Simulation summary

ordered Sc₀.₅Al₀.₅N in I4₁/amd, No. 141, under 8 GPa by r2SCAN meta-GGA (remark: without LO-TO splitting) -> highest zone-center phonon 678 cm-1
Fr2MnI5Cl in I4mm by DFT (PBEsol) -> magnetic moment 0.34 μB/atom
BaAgGa₃ in I4mm, No. 107 by DFT (PBEsol) -> lattice constant a 4.496 Å, lattice constant c 11.00 Å, density 6.786 g/cm³, mean distance to the nearest neighbour 2.798 Å
ZrSe₂ in R3̄m, No. 166, in the ZrS₂ lattice by r2SCAN meta-GGA -> density of states within about 0.2 eV of the Fermi level 0.053 states/eV per atom
alpha-AgGaO₂, under +4.5% shear between [11̄00] and [112̄0] by DFT (PBEsol) -> theoretical smallest direct gap 1.764 eV [experiment: unstrained AgGaO2 (Pna21): band gap = 2.19 eV (powder)]
Sc₃Br₂ClI₆ in Cm, No. 8 by r²SCAN+D3(BJ) -> mean distance from Br to its nearest neighbour 2.419 Å, mean distance from Cl to its nearest neighbour 2.270 Å
Mg₂Cd₂HgS₅ in Imm2, No. 44 by DFT (PBEsol) -> formation energy -0.86 eV/atom
TaRu₃ in P6₃/mmc, No. 194 by HSE06 hybrid DFT -> lowest optical phonon at the zone centre (negative if imaginary) 68.24 cm⁻¹
fergusonite LuTaO₄ in C2/c, No. 15, uniaxial [001] strain of -1.5% by optPBE-vdW -> theoretical band gap 4.01 eV
Ca4BiS2I in I4/mmm by PET-OMat-S (machine-learned potential) -> bulk modulus 39 GPa
ZnIn2SnO6 in R3, +2.4% uniaxial strain along [0001] by r2SCAN meta-GGA (remark: without LO-TO splitting) -> highest zone-center phonon 628 cm-1
TlS₃Cl in R3m, No. 160 by DFT (PBEsol) (remark: without LO-TO splitting) -> highest zone-center phonon 539 cm-1